Simulation summary

Hf2Si (space group I4/mcm) (+2.4% biaxial strain in the (001) plane, other dimensions held) was studied in r²SCAN (remark: without LO-TO splitting), where its top zone-centre optical mode equals 325 cm-1.
Within r²SCAN, tetragonal AlGa2N3 (space group I-4m2) is found to have an a-axis length of 3.156 angstrom, a lattice constant c of 13.35 angstrom, a crystallographic density D_x of 5.205 g/cm³, an average nearest-neighbor distance of 1.921 angstrom, a shortest Al–X distance (X in the first shell) of 1.894 angstrom and a distance from Al to its farthest first-shell neighbor of 1.894 angstrom.
orthorhombic CdMg2Se3 (space group Cmc21) was studied in HSE06, where its computed VBM–CBM gap equals 2.94 eV.
L21 Co2GeMn (under 5 GPa) was studied in HISS, where its average DOS within approximately ±0.2 eV of the Fermi level equals 0.489 states/eV per atom, its spin polarisation of the electronic states near the Fermi level equals -56.17 % and its maximum atom-resolved spin moment equals 4.059 μ_B. Measurements on Co2GeMn (L21, Fm-3m) at ambient pressure find an ordered moment of 3.6 μB (for Mn).
Within PBEsol, Ag5Zn (space group P-6m2) is found to have a c-axis resistivity–mean free path product of 9.509 10⁻¹⁶ Ω m².
Within HISS, hexagonal InN2SSc4 (space group P-6m2) (lattice parameters set to Sc4InC2S values) is found to have an average DOS within approximately ±0.2 eV of the Fermi level of 0.388 states/eV per atom.
tetragonal AlO2SY (space group P4mm) (lattice parameters set to BiAlO2S values) was studied in HSE06, where its computed VBM–CBM gap equals 4.37 eV.
Within PBEsol+SOC, Sr4Pt (space group P2/m) (on the lattice of Ba4Pt) is found to have an average DOS within approximately ±0.2 eV of the Fermi level of 0.734 states/eV per atom.
Within PBEsol, hexagonal AsAuCa (space group P-6m2) (under uniaxial strain of +4.5% in the [1-100] direction, other dimensions fixed) (remark: without LO-TO splitting) is found to have a top zone-centre optical mode of 167 cm-1.
hexagonal B4TiZr (space group P6/mmm) was studied in PET-OMAD-S (machine-learned potential) (remark: without LO-TO splitting), where its top zone-centre optical mode equals 806 cm-1.
monoclinic C2HfTi3 (space group Pm) was studied in N12, where its mean atomic volume equals 13.5 A^3/atom.
cubic AlCuScZn (space group F-43m) was studied in r²SCAN, where its mean atomic volume equals 15.2 A^3/atom.
ZrS2 (space group R-3m) (+2% biaxial strain in the (0001) plane, other dimensions held) was studied in PBE0, where its computed lowest direct bandgap equals 3.021 eV.
Within HSE06, rhombohedral ClF2K (space group R-3m) (remark: doubtful: the cell's symmetry or starting geometry may have kept it from a lower structure) is found to have a computed VBM–CBM gap of 5.27 eV.
Within PBEsol, trigonal CoCs2FS2 (space group P-3m1) (under uniaxial strain of +2.25% in the [0001] direction, other dimensions fixed) is found to have a computed VBM–CBM gap of 0.81 eV.
cubic F6MnTi (space group Fm-3m) (uniaxially strained by -2% along [111]) was studied in r²SCAN, where its computed VBM–CBM gap equals 1.71 eV.
orthorhombic NbO6Rb2Ta (space group Imm2) was studied in SOGGA, where its average high-frequency dielectric constant equals 5.226 and its zero-frequency electronic refractive index (directional average) equals 2.286.
tetragonal PbSe2 (space group I4/mcm) ((001) in-plane biaxial strain of +1.5%, no out-of-plane cell relaxation) was studied in PET-MAD-S 1.6 (machine-learned potential) (remark: without LO-TO splitting), where its top zone-centre optical mode equals 244 cm-1.
rhombohedral P2SeTe2 (space group R-3m) was studied in rev-vdW-DF2, where its Voigt–Reuss–Hill shear modulus equals 26.86 GPa, its Hill Young's modulus E_H equals 66.10 GPa, its elastic stiffness constant C11 equals 114.4 GPa, its elastic stiffness constant C12 equals 24.69 GPa and its elastic stiffness constant C13 equals 21.39 GPa.
Within r²SCAN, trigonal Al6AsP5 (space group P3m1) (under 1.5 GPa) is found to have an a-axis length of 3.872 angstrom, a lattice constant c of 18.97 angstrom, a crystallographic density D_x of 2.641 g/cm³, an average nearest-neighbor distance of 2.362 angstrom, a shortest As–X distance (X in the first shell) of 2.401 angstrom and a distance from As to its farthest first-shell neighbor of 2.436 angstrom.
MoZn3Ga3 (space group R-3m) was studied in PBEsol, where its elastic stiffness constant C33 equals 207.7 GPa, its elastic stiffness constant C44 equals 57.28 GPa, its Poisson's ratio ν_H in the Hill approximation equals 0.258, its longitudinal sound velocity v_l (polycrystalline) equals 5.229 km s⁻¹, its transverse elastic wave velocity in the polycrystal equals 2.984 km s⁻¹ and its Debye characteristic temperature from elastic data equals 393.9 K.
Within LDA, Fe2IrAl3 (space group P4/mmm) is found to have a magnetic moment per atom of 0.17 μB/atom.
Within PET-MAD-S 1.6+D3(BJ) (machine-learned potential), cubic O2Po (space group Fm-3m) (biaxial ε_∥ = +1%, (001) plane) is found to have a ΔE vs. the undeformed cell of 3.039 meV/atom and an average in-plane stress (σ_xx + σ_yy)/2 (tensile > 0) of 3.579 GPa.
Within PBEsol, monoclinic Ag2S2Se2SiZn (space group C2) is found to have an average electron effective mass of 0.14 mₑ.
orthorhombic RhV (space group Cmmm) (biaxial ε_∥ = +1.5%, (100) plane) was studied in TM, where its mean atomic volume equals 13.6 A^3/atom. Measurements on unstrained RhV (P4/mmm) find a volume of 13.58 Å³/atom (diffraction).
tetragonal FeTi5 (space group P4/mmm) was studied in r²SCAN, where its crystallographic density D_x equals 5.195 g/cm³, its average nearest-neighbor distance equals 2.706 angstrom, its a-axis length equals 2.952 angstrom, its lattice constant c equals 10.83 angstrom and its mean bond length between the Fe site and its 8 nearest neighbours equals 2.548 angstrom.
rhombohedral Ag6F8Sr (space group R-3) was studied in PBEsol (remark: without LO-TO splitting), where its top zone-centre optical mode equals 355 cm-1.
cubic CaPtSrZn (space group F-43m) was studied in r²SCAN, where its average DOS within approximately ±0.2 eV of the Fermi level equals 0.635 states/eV per atom, its ⟨v_F⟩ equals 6.691 10⁵ m/s, its ħω_p (directional average) equals 5.880 eV and its ρ_0λ averaged over transport directions equals 10.42 10⁻¹⁶ Ω m².
Within r²SCAN, cubic CuPtY2 (space group Fm-3m) (remark: without LO-TO splitting) is found to have a top zone-centre optical mode of 178 cm-1.
TeSe3O (space group P1) (+2% biaxial strain in the (010) plane, other dimensions held) was studied in HSE06 (remark: without LO-TO splitting), where its top zone-centre optical mode equals 763 cm-1.
Within SCAN+rVV10, tetragonal BiCsF4Fr2H2 (space group I4/mmm) is found to have a computed VBM–CBM gap of 2.31 eV.
orthorhombic Ba2H2Se (space group Fmmm) was studied in PBEsol, where its low-frequency dielectric constant equals 13.2.